Computed values

Task: estimate the GGA-PBE result for beta-nickel monohydride.
Answer: a-axis lattice constant 3.720 Å, theoretical density 7.701 g cm⁻³, mean NN distance 1.860 Å and shortest nearest-neighbor distance 1.860 Å
Measurements on it find a = 3.732 Å (powder, 100 K, X-ray diffraction).

Q: What does SevenNet-0 (machine-learned potential) give for KMnFeAs2 [Cmme, orthorhombic]?
A: The volume per atom is 20.5 Å³ per atom.

Q: What does SevenNet-l3i5 (machine-learned potential) give for ordered HfSn0.5Ge0.5Si2O8 [P-4m2, tetragonal]?
A: The formation energy per atom is -2.55 eV atom⁻¹.

Q: What does GGA-PBEsol give for the (0 1 0) face of ordered Hf0.5Zr0.5O2 [P21/m, monoclinic] (3.6 Å film)?
A: The mean NN distance is 1.980 Å, the film thickness (nucleus to nucleus) is 1.920 Å and the shortest nearest-neighbor distance is 1.977 Å.

Task: estimate the EAM (force field) result for the (11-20) face of AuAg3 [R-3m, rhombohedral] (4.3 Å film).
Answer: surface energy γ 1.12 J/m2

Task: estimate the PBE+D3(BJ) result for a sheet of SnPtS4 [P2/m] (3 layers).
Answer: electron effective mass 0.64 m_e

Task: estimate the PET-OMAD-S (machine-learned potential) result for Ga3Ge2 [R-3m, rhombohedral].
Answer: volume per atom 18.1 Å³ per atom

Task: estimate the PBE+D3(BJ) result for a 2D slab of BiSbSTe2 [C2/m, monoclinic] (1 layer).
Answer: CBM depth below vacuum 4.25 eV

Q: What does GGA-PBE give for ordered Si1.5Ge1.5N4 [C2, monoclinic] (remark: doubtful: it includes the strain energy of another functional's geometry)?
A: The formation energy per atom is -0.41 eV atom⁻¹.

Task: estimate the HSE06@PBE result for a 2D slab of ordered SnS0.5Se0.5 [Amm2, orthorhombic] (2 layers) (remark: doubtful).
Answer: calculated E_gap 1.19 eV

Q: What does Stillinger-Weber (force field) give for ordered CdS0.6Se0.2Te0.2 [R3m, rhombohedral]?
A: The volume per atom is 27.0 Å³ per atom.

Q: What does PBE+D3(BJ) give for ordered MoS1.75Se0.25 [Cm, monoclinic]?
A: The formation energy per atom is -0.98 eV atom⁻¹.

Q: What does r²SCAN give for Na4IrO4 [I4/m, tetragonal]?
A: The net magnetic moment μ is 0.11 μB per atom.

Q: What does DFT-LDA give for the (0 0 1) face of argutite (germanium(IV) oxide) (5.8 Å film)?
A: The VBM depth below vacuum is 8.32 eV.

Task: estimate the GGA-PBEsol result for the (1 0 0) face of Fe3Co2Ni [Cmmm, orthorhombic] (7.6 Å film).
Answer: net magnetic moment μ 2.09 μB per atom

Task: estimate the PET-MAD-S 1.6 (machine-learned potential) result for the (1 0 0) face of LuOs2Si2 [I4/mmm, tetragonal] (8.2 Å film).
Answer: surface energy γ 2.65 J/m2

Q: What does GGA-PBEsol give for a (11-20) film of TaN (about 7 Å thick, with Nb for the outermost Ta)?
A: The mean NN distance is 2.137 Å, the vertical height h between the lowest and highest atoms is 5.685 Å and the nearest-neighbor distance between a substituted site and the rest of the film is 2.056 Å.

Q: What does GGA-PBEsol give for AlInO3 [R3c] (remark: doubtful)?
A: The hole effective mass mh* harmonically averaged over directions is 2.757 m_e.

Q: What does TPSS give for the (11-20) surface of BeCdSSe [R3m] (7.7 Å film)?
A: The VBM depth below vacuum is 6.07 eV.

Q: What does SevenNet-l3i5 (machine-learned potential) give for HfZr2Ti2N5 [R3m]?
A: The elastic modulus C44 is 155.9 GPa and the νH is 0.284.

Task: estimate the PET-OMAD-S (machine-learned potential) result for B substituting for C (site 2 of 2) in W2C [P-31m] (1 in 9).
Answer: substitutional energy -0.15 eV

Task: estimate the GGA-PBE result for a neutral Ge vacancy (next to 4 Ge) in SnGe2 [P3m1] (24-atom cell, Ge-rich).
Answer: E_f 1.55 eV

Task: estimate the GGA-PBEsol result for the (11-20) face of B2NP [P3m1, trigonal] (7.2 Å film).
Answer: calculated minimum vertical band gap 1.107 eV

Task: estimate the MS2 result for KLiTaNbO6 [F-43m] (remark: doubtful).
Answer: hole effective mass mh* harmonically averaged over directions 1.544 m_e

Q: What does GGA-PBEsol give for Co9Ag2Cu [Pm]?
A: The D(E) averaged from about 0.4 eV below to about 0.4 eV above EF is 0.964 states/eV per atom, the spin polarization near the Fermi level is -60.99 % and the largest atomic spin magnetic moment is 1.680 Bohr magnetons.

Q: What does SevenNet-0 (machine-learned potential) give for S substituting for N (site 4 of 4) in ScAl5N6 [R3] (1 in 12)?
A: The substitutional energy is 0.90 eV.

Q: What does r²SCAN give for the (100) surface of CaSc2CO2 [I4/mmm] (5.9 Å film) (remark: doubtful: it includes the strain energy of another functional's geometry)?
A: The surface energy γ is 1.37 J/m2.

Task: estimate the GGA-PBEsol result for Sr substituting for La in LaB6 [Pm-3m] (1 in 8).
Answer: D(E) averaged from about 0.4 eV below to about 0.4 eV above EF 0.129 states/eV per atom

Task: estimate the HSE06@PBE result for Cd4SSeTe2 [Pmm2].
Answer: calculated E_gap 1.12 eV

Task: estimate the GGA-PBE result for the (0 1 0) face of SnSi2Ge3 [Cm, monoclinic] (4.0 Å film, hydrogen-capped).
Answer: VBM depth below vacuum 4.69 eV

Task: estimate the r²SCAN result for N substituting for O (1-fold site) in PbVO3 [P4mm] (1 in 18).
Answer: net spin magnetization integrated over the cell 1 Bohr magnetons and largest atomic spin magnetic moment 0.959 Bohr magnetons

Task: estimate the GGA-PBEsol result for the (1 0 0) face of YCo2Ge2 [I4/mmm, tetragonal] (3.9 Å film).
Answer: work function Φ 4.30 eV